{"compound": "PbVS3", "space_group": "P63/mmc", "method": "DFT (LDA)", "remark": "doubtful: it includes the strain energy of another functional's geometry", "E_f [eV atom⁻¹]": -0.78}
{"compound": "57R-carborundum", "space_group": "R3m, no. 160", "method": "non-SCC DFTB (tight binding)", "atomic volume [A^3/atom]": 10.5, "experiment": "SiC (P3m1): volume 10.35 Å³/atom (diffraction)"}
{"compound": "tetragonal ThRu2Ge2", "space_group": "I4/mmm, no. 139", "method": "r2SCAN+rVV10", "D(E) averaged from about 0.2 eV below to about 0.2 eV above EF [states/eV per atom]": 0.435}
{"compound": "tetragonal ordered PbHf0.5Ti0.5O3", "space_group": "I4mm, no. 107", "system": "+2% biaxial strain parallel to (100)", "method": "DFT (PBEsol)", "hole effective mass mh* harmonically averaged over directions [mₑ]": 0.513, "E(ε) − E(0) [meV/atom]": 6.914, "⟨σ∥⟩ (tension positive) [GPa]": 4.343}